Calculated properties

With Boltzmann equation in PET-MAD, on a structure that the potential relaxed and DFT didn't, we obtain for GaGeO3 (P-31m) (temperature: 300) a share of the lattice thermal conductivity that is tunnelling between modes at 300 K by the Boltzmann equation in a learned potential of 1.72 %, a share of the heat-carrying phonons' scattering that is by four-phonon collisions at 300 K by the Boltzmann equation in a learned potential of 3.8 %, a free path beyond which half of the heat is carried at 300 K by the Boltzmann equation in a learned potential of 124.2 nm, a lattice thermal conductivity along a at 300 K by the Boltzmann equation in a learned potential of 25.92 W/(m K), a lattice thermal conductivity along b at 300 K by the Boltzmann equation in a learned potential of 25.92 W/(m K) and a lattice thermal conductivity along c at 300 K by the Boltzmann equation in a learned potential of 15.34 W/(m K). With r2SCAN+U, we obtain for PdCrTiO6 (P42nm) a shear modulus of 88 GPa and a Young's modulus of 234 GPa. Calculations on Bi2SeS2 (Pnma) with r2SCAN+rVV10 yield a bulk modulus of 36 GPa. Calculations on Sc4Al2O (I4/mmm) with r²SCAN yield a density of 3.06 g/cm³, an energy above competing phases of 119 meV/atom, a cohesive energy of 4.87 eV/atom and a states at Fermi level of 0.17 per eV per atom. Calculations on YSb3Te6 (P21/m) with r2SCAN+rVV10 yield a lattice thermal conductivity in its best direction at 300 K by the Boltzmann equation in r2SCAN of 1.46 W/(m K). With phonons at Γ and the response to a field (r2SCAN+rVV10), we obtain for Zn2GeTe4 (I-42m) a static permittivity, as AMSET was given it of 11.7 and a polar phonon's effective energy of 21 meV. With r²SCAN, we obtain for MoPt2Si3 (Pmc21) a shear modulus of 104 GPa and a Young's modulus of 267 GPa. Calculations on CuMg2GaSe4 (I-42m) with r2SCAN's bands fitted to HSE06's (with spin-orbit coupling) yield a band gap of the bands used, in HSE06 with spin-orbit coupling of 2.17 eV. With r²SCAN, we obtain for the (110) surface of Ti3PdAl4 (P4/mmm) a work function of 4.31 eV. With HSE06, with r2SCAN's spin-orbit correction, we obtain for KPd2O3 (R-3m) a computed band gap in the photodiode of 1.72 eV. Calculations on Ba3GeO4 (Pmn21) with the Bethe-Salpeter equation (on r2SCAN's bands, from G0W0's gap), with any spin-orbit correction yield a photon energy of the first bright exciton, with its try's spin-orbit shift of 3.54 eV. With r²SCAN, we obtain for In3S4 (Fd-3m) a shear modulus of 11 GPa and a Young's modulus of 32 GPa. Calculations on Mn3Fe (Immm) (double counting: fixed, bands: r2scan, kelvin: 600, wavelength: 5000) with r2SCAN+DMFT at 600 K with a fixed double counting, paramagnetic, from the conductivity under 0.5 eV yield a plasma energy of the conductivity under 0.5 eV by DMFT of 5.20 eV. With r2SCAN+rVV10, we obtain for AgCuAl2S4 (I-42m) a bulk modulus of 84 GPa. Calculations on Hf7N8 (P-1) with r2SCAN, with independent particles yield a film's extinction coefficient k at 365 nm of 0.63 and a film's refractive index n at 365 nm of 2.04. Calculations on tetradymite (Bi2Te2S) (R-3m) (temperature: 600, bands: hse06, doping: 20) with Boltzmann transport at a constant relaxation time (r2SCAN's bands fitted to HSE06's, with spin-orbit coupling) yield a Seebeck coefficient with 10²⁰ electrons per cm³ at 600 K from the bands alone of -67 μV/K, a conductivity mass with 10²⁰ electrons per cm³ at 600 K of 0.24 mₑ, a complexity factor with 10²⁰ electrons per cm³ at 600 K of 1.0, a peak power factor with electrons at 600 K for 10 fs of 6.1 μW/(cm K²), a peak power factor with electrons at 600 K for 10 fs along the best axis of 9.2 μW/(cm K²) and a ratio of the best axis's peak power factor with electrons at 600 K to the worst axis's at that doping of 74.3. Calculations on ZnBeGe2N4 (Pc) with r2SCAN+rVV10 yield a volume of 10.2 Å³ per atom. Calculations on Cu2GeSeS2 (Cc) with an independent-particle absorption spectrum (r2SCAN+rVV10, shifted to HSE06's gap) yield a computed height of the onset of absorption above the band gap of 0.04 eV, a birefringence at 589 nm of 0.302 and a refractive index at 589 nm of 3.71. With r2SCAN+rVV10, we obtain for Ag2ZnGeS4 (I-42m) a magnetic moment of 0.00 μB per atom. With r²SCAN, we obtain for palladium diselenide (C2/c) a shear modulus of 31 GPa and a Young's modulus of 79 GPa. Calculations on chalcopyrite BeSnAs2 (I-42d) with r2SCAN+rVV10 yield a formation energy of -0.25 eV per atom. Calculations on Li2Mn3O7 (P-1) with r²SCAN yield a formation energy of -2.13 eV per atom. Calculations on Ta3Te2 (I4/mmm) with r²SCAN yield a bulk modulus of 53 GPa. With r2SCAN, from the Fermi surface, we obtain for Sc2Si (Pnma) a mean plasma frequency of 1.78 eV. With r2SCAN, quasi-harmonic to first order, we obtain for Sc4Se3S (R-3m) a mean linear thermal expansion at 300 K by r2SCAN of 13.0 10⁻⁶/K, a mean linear thermal expansion from 300 to 1000 K by r2SCAN of 13.8 10⁻⁶/K, a mean Grüneisen parameter at 300 K by r2SCAN of 1.74 and a thermal pressure coefficient at 300 K by r2SCAN of 3.46 MPa/K. In the lab, TiO (Fm-3m) shows a volume of 9.89 Å³/atom (diffraction). With r²SCAN, we obtain for ε-titanium(II) oxide a volume of 10.3 Å³ per atom. Calculations on La2MgO4 (Cmce) with HSE06 with spin-orbit coupling where it matters, averaged at 300 K, over all directions yield a mean hole mass in HSE06 of 2.66 mₑ. Calculations on melilite-type K2CoV2O7 with r2SCAN+U yield a formation energy of -2.26 eV per atom. With r²SCAN, we obtain for Ca3IrO6(21-34) (R-3) a surface energy of 1.14 J/m². Calculations on Li2ZnF4 (Imma) (temperature: 300) with Boltzmann equation in the hybrid HSE06 yield a mean lattice thermal conductivity in HSE06 at 300 K of 3.6 W/(m K), a lattice thermal conductivity in its worst direction at 300 K by the Boltzmann equation in HSE06 of 3.13 W/(m K), a ratio of the best direction's lattice thermal conductivity to the worst's at 300 K by the Boltzmann equation in HSE06 of 1.42, a mean width of the phonons, as a share of their frequency, at 300 K by the Boltzmann equation in HSE06 of 7.02 % and a share of the lattice thermal conductivity that is tunnelling between modes at 300 K by the Boltzmann equation in HSE06 of 18.80 %. Calculations on Mg2Sn2As3P (C2) with r2SCAN+rVV10 yield a formation energy of -0.40 eV per atom. Calculations on Ba2CaRh (Immm) with r2SCAN+rVV10 yield a density of 4.16 g/cm³, an energy above competing phases of 25 meV/atom, a cohesive energy of 3.33 eV/atom and a states at Fermi level of 0.67 per eV per atom.